DFT-r2SCAN gives BaCa2MgCd5AsP5 (space group Cm, monoclinic) a volume per atom of 24 Å³/atom.
DFT-r2SCAN predicts that the (01-11) surface of Ba2MgF6 (space group P-3m1, trigonal) has a γ_surf of 0.6 J m-2.
Experimentally, CaSO4 (Cmcm) has a highest zone-centre phonon of 1160 cm⁻¹ (Raman). r2SCAN+rVV10, harmonic gives monazite-type calcium sulfate a lowest r2SCAN vibrational frequency among modes that double the unit cell (negative for an imaginary mode) of 63 cm-1, a max. phonon frequency at q = 0 (r2SCAN, without NAC) of 1185 cm-1, a r2SCAN frequency of the lowest optical mode at Γ (negative values denote imaginary frequencies) of 86 cm-1, an avg. phonon freq. (DFT, r2SCAN) of 493 cm-1, a r2SCAN ZPE of 91.6 meV per atom and an ω_upper/ω_lower of the lowest phonon gap (r2SCAN, 1 if none) of 1.22.
DFT-r2SCAN predicts that KBa4Bi3O (space group I4/mcm, tetragonal) has a B_0 of 25 GPa.
r2SCAN+rVV10 gives BaGe2Te3Se2 (space group Fd-3m, cubic) a shear modulus of 16 GPa and a Young's modulus (Y) of 40 GPa.
r2SCAN+rVV10 gives the (012) surface of Cs4Cd2GeSiTe8 (space group Pca2_1, orthorhombic) a γ_surf of 0.3 J m-2.
r2SCAN+U with the gap of HSE06, with independent particles gives Rh2WO6 (space group Pbcn, orthorhombic) a k_film(365 nm) of 1.71 and an optical constant n of the film at a wavelength of 365 nm of 3.24.
DFT-r2SCAN gives the (10-10) surface of Y3GaN2 (space group P6_3/mmc, hexagonal) a work function Φ of 2.5 eV.
DFT-r2SCAN gives BeGeB2N4 (space group I-42m, tetragonal) (temperature: 300) a maximum directional lattice thermal conductivity at 300 K from the Boltzmann transport equation with r2SCAN of 123.42 W/(m·K), a Tr(κ_L)/3 of the isotopically pure material at 300 K (BTE, r2SCAN functional) of 134.43 W/(m·K), a four-phonon contribution to the total scattering rate of heat-carrying phonons at 300 K (BTE, r2SCAN) of 1.1 %, a mean free path above which phonons carry half of the heat at 300 K (Boltzmann transport, r²SCAN) of 380.7 nm, a r2SCAN phonon thermal conductivity in the a direction at 300 K from Boltzmann transport theory of 112.35 W/(m·K) and a lattice contribution to the thermal conductivity along b at 300 K (Boltzmann transport, r2SCAN meta-GGA) of 112.35 W/(m·K).
the Bethe-Salpeter equation for an X-ray absorption spectrum (on r2SCAN's bands) predicts that Cs(OF2)(PF6) (space group P-1, triclinic) (remark: at one of O's 2 sites) has a BSE absorption cross-section at the first O K-edge peak of 10.29 Mb.
r2SCAN+rVV10 predicts that the (001) surface of (ClO2)PF6 (space group C2/c, monoclinic) (remark: perhaps lowered by a distortion) has a γ_surf of 0.5 J m-2.
DFT-r2SCAN predicts that SrGe3Si4 (space group P-3m1, trigonal) has a volume per atom of 23 Å³/atom.
DFT-r2SCAN predicts that Pd2GaVO4 (space group R-3m, rhombohedral) has a solar-weighted absorptance of a planar surface of 60 %, a luminous transmittance in daylight (10 nm film) of 59 %, a Q_LSP (−ε′/ε″) at 633 nm of 0.00, a reflectance (633 nm) of 30 %, an imaginary part of the interband dielectric function averaged over 800–2500 nm of 12.6 and a mean absorption cross section per unit volume of a small sphere in water at wavelengths from 700 to 1350 nm of 12.9 μm² per μm³.
Experiment gives ZrPtGe (Pnma) a volume of 16.91 Å³/atom (295 K, diffraction). DFT-r2SCAN gives ZrPtGe (space group F-43m) a volume per atom of 20 Å³/atom.
DFT-PBEsol predicts that MgNiZn2Ge (space group P4/nmm, tetragonal) has an enthalpy of formation of -0.2 eV/atom.
Boltzmann equation in r2SCAN predicts that LiNb3O8 (space group P21/c) has a Wigner coherence term as a fraction of the total lattice thermal conductivity at 300 K (r2SCAN, Boltzmann transport) of 25.42 %, a κ_ph anisotropy ratio (max/min, 300 K, r2SCAN-BTE) of 1.61, a κ_lat along the lowest-conductivity axis (T = 300 K, r²SCAN) of 2.10 W/(m·K), an average phonon broadening relative to mode frequency at 300 K from the BTE with the r2SCAN functional of 3.53 % and an average κ_L at 300 K (BTE, r2SCAN) of 2.69 W/(m·K).
DFT-r2SCAN predicts that Cs8Rb3O4 (space group P-3m1) has an energy width ΔE of the transparent range above the lowest plasmon resonance of 0.00 eV, a width of the hyperbolic energy window of 0.63 eV, a C* of 30, a perceptual lightness L* of 51, an a* of -5 and a CIELAB b* of 30.
the Boltzmann equation for a metal (on r2SCAN's electron-phonon coupling, with PBEsol's spin-orbit correction) predicts that Ta2BC (space group Cmcm, orthorhombic) (spin-orbit: if heavy) has an electron-phonon resistivity ρ_e-ph at T = 300 K of 35.44 μΩ cm, an electrical resistivity due to phonon scattering at 300 K in the direction of highest conductivity (r²SCAN plus any spin-orbit coupling correction) of 30.23 μΩ cm, a ρ_max/ρ_min over directions (r2SCAN, SOC-corrected where applicable) of 1.40, an electron MFP at 300 K (r²SCAN, incl. SOC correction if any) of 4.6 nm, an electron Drude lifetime τ_D at T = 300 K from r2SCAN, with spin–orbit correction if any of 5.8 fs and a r2SCAN resistivity of a square wire of width 8 nm at 300 K, including any spin-orbit correction of 41.4 μΩ cm.
DFT-HSE06 predicts that Be2Al2O5 (space group C222_1, orthorhombic) has a theoretical lowest direct bandgap of 8.11 eV.
DFT (LDA) predicts that MgPdI4 (space group P-1, triclinic) has a theoretical band gap E_g of 0.4 eV.
r2SCANh predicts that BaSrZr2SeS5 (space group P2_1/m, monoclinic) has an ε_s of 22.
DFT-HSE06 predicts that Mg6GeO8 (space group Fm-3m) (temperature: 300) has a κ_L along the highest-κ_L direction (BTE, HSE06, 300 K) of 13.77 W/(m·K), a directionally averaged lattice thermal conductivity κ_L of the isotopically pure crystal at 300 K from the HSE06 phonon BTE of 14.13 W/(m·K), a τ_4ph⁻¹/τ_tot⁻¹ for heat-carrying phonons at T = 300 K (HSE06, Boltzmann equation) of 3.5 %, a HSE06 BTE mean free path Λ_50 at 50% thermal conductivity accumulation at 300 K of 48.8 nm, an a-axis lattice thermal conductivity at 300 K (BTE, HSE06) of 13.77 W/(m·K) and a b-axis lattice thermal conductivity at 300 K (HSE06, phonon BTE) of 13.77 W/(m·K).
DFT-r2SCAN predicts that Ag2CrF6 (space group P321, trigonal) has a volume per atom of 14 Å³/atom.
DFT-r2SCAN predicts that the (105) surface of VW2Si6 (space group I4/mmm, tetragonal) has a γ_surf of 2.4 J m-2.